{"compound": "TaBiBa₂O₆", "space_group": "R3̄, rhombohedral", "method": "HSE12", "calculated widest gap near the Fermi level [eV]": 3.961, "calculated gap between filled and empty levels [eV]": 3.961, "observed": "TaBiBa2O6 (R-3): band gap = 3.2 eV (film, 40 nm, optical absorption)"}
{"compound": "wadsleyite (dimagnesium silicate)", "space_group": "Imma, orthorhombic", "system": "Sn on the Mg site (SnMg) (site 2 of 3), on 1 of 16 sublattice sites", "method": "AK13", "calculated widest gap near the Fermi level [eV]": 3.996, "calculated gap between filled and empty levels [eV]": 3.996, "observed": "undoped Mg2SiO4 (forsterite, Pnma): band gap = 8.4 eV (single crystal)"}
{"compound": "β-copper tetraborate", "method": "DD-RSH-CAM", "remark": "doubtful", "calculated widest gap near the Fermi level [eV]": 9.108}
{"compound": "Ga₇InP₈", "space_group": "Amm2, orthorhombic", "system": "N on the P site (NP) (site 3 of 4), on 1 of 16 sublattice sites", "method": "DFT-HSE06", "calculated widest gap near the Fermi level [eV]": 1.164, "calculated gap between filled and empty levels [eV]": 1.164}